According to r²SCAN, Zn<sub>2</sub>SnSiP<sub>4</sub> (No. 82) has an E<sub>form</sub> of -0.33 eV per atom. According to HSE06, CuAu-ordered CuInS<sub>2</sub> (No. 115) (+1% equibiaxial strain in (001)) has an ε<sub>zz</sub> (z normal to the (001) plane) of -1.292 %. According to r2SCAN0, ordered Sc<sub>0.75</sub>In<sub>0.25</sub>N (No. 139) (+2% [001] uniaxial strain, lateral dimensions fixed) has a theoretical lowest direct bandgap of 2.817 eV. According to r²SCAN, MgCdHg<sub>2</sub>S<sub>4</sub> (No. 6) has an effective mass of electrons of 0.14 m_0. At the r2SCAN+SOC level, TaAl<sub>3</sub> (No. 221) shows an electronic DOS in a window of about ±0.2 eV centered on the Fermi energy of 0.505 states/eV per atom and an average Fermi velocity of 5.754 10⁵ m/s. According to PET-MAD-S 1.6 (machine-learned potential), Cu<sub>2</sub>GeS<sub>3</sub> (No. 44) has an E<sub>form</sub> of -0.43 eV per atom. When Cu2GeS3 (Cc) is measured, the formation enthalpy is -226 kJ/mol (298 K, EMF). At the HSE06+D3 level, orthorhombic SiS<sub>2</sub> (-0.5% strain applied along the [100] axis) shows a V/N of 26.1 Å^3/atom. Measurements on unstrained SiS2 (Ibam) find a volume of 24.96 Å³/atom (diffraction). According to r²SCAN, ordered CdSe<sub>0.6</sub>Te<sub>0.4</sub> (No. 44) (+1.6% equibiaxial strain in (010)) has a V/N of 31.8 Å^3/atom. According to Stillinger-Weber (force field), Hg<sub>4</sub>ZnS<sub>3</sub>Se<sub>2</sub> (No. 160) has a bulk modulus B of 66 GPa. At the SevenNet-0 (machine-learned potential) level, CoNi2 (I4/mmm) (+0.5% biaxial strain in the (001) plane) shows a wavenumber of the lowest-lying optical phonon at the Brillouin zone centre (negative if imaginary) of 165.0 cm⁻¹. According to LDA, Na<sub>3</sub>InI<sub>3</sub>Cl<sub>3</sub> (No. 1) (remark: doubtful: it includes the strain energy of another functional's geometry) has an E<sub>form</sub> of -1.44 eV per atom. At the HSE06 level, InAl2NSb2 (Cm) shows an E<sub>form</sub> of -0.25 eV per atom. According to r²SCAN, CdS (No. 160) (+1.5% equibiaxial strain in (0001)) (remark: without LO-TO splitting) has a highest-frequency Γ mode without LO–TO splitting of 290 cm⁻¹. Experiment gives CdS (F-43m) a highest zone-centre phonon of 246 cm⁻¹ (film, 4.1 nm, 100 K, in situ resonant Raman). According to r2SCAN+SOC, Cu<sub>2</sub>Zn<sub>4</sub>AlSi (No. 187) (fixed Pt<sub>2</sub>Zn<sub>4</sub>AlSi cell) has an electronic DOS in a window of about ±0.2 eV centered on the Fermi energy of 0.285 states/eV per atom. According to GGA-PBEsol, RbLiO (No. 129) (remark: doubtful) has an ε(0) of 9.6. According to HSE06, Ta<sub>5</sub>W (No. 65) has a wavenumber of the lowest-lying optical phonon at the Brillouin zone centre (negative if imaginary) of 91.80 cm⁻¹. At the PET-OMat-S+D3(BJ) (machine-learned potential) level, MgP<sub>2</sub> (No. 33) shows a bulk modulus B of 57 GPa. According to HSE06, zinc-blende BeS (No. 216) (-0.75% equibiaxial strain in (110)) has a theoretical band-gap energy of 4.07 eV. Experimentally, unstrained BeS (F-43m) has a band gap of 5.5 eV. According to RPA@r2SCAN, Ni<sub>2</sub>P (No. 225) has an E<sub>form</sub> of -0.40 eV per atom. Measurements on Ni2P (P-62m) find a formation enthalpy of -44 kcal/mol (298 K). According to HSE06, TlPbI3 (R-3) has a wavenumber of the lowest-lying optical phonon at the Brillouin zone centre (negative if imaginary) of 21.00 cm⁻¹. At the SOGGA level, In3GaS3Se3 (R3) (-3% biaxial strain in the (0001) plane) shows a theoretical band-gap energy of 0.00 eV. At the GGA-PBEsol level, MgBeZn<sub>2</sub>S<sub>4</sub> (No. 156) shows a theoretical lowest direct bandgap of 2.694 eV. At the Stillinger-Weber (force field) level, ordered Cd<sub>0.4</sub>Hg<sub>0.6</sub>Te (No. 119) shows a stiffness matrix element C44 of 19.73 GPa, a Poisson's ratio (Hill) of 0.328, a polycrystalline longitudinal elastic wave velocity v<sub>l</sub> of 2.993 km/s, a transverse elastic wave velocity in the polycrystal of 1.515 km/s and a θ<sub>D</sub> from elastic constants of 156.4 K. According to SevenNet-l3i5 (machine-learned potential), LuAl (No. 221) (remark: without LO-TO splitting) has a highest-frequency Γ mode without LO–TO splitting of 236 cm⁻¹.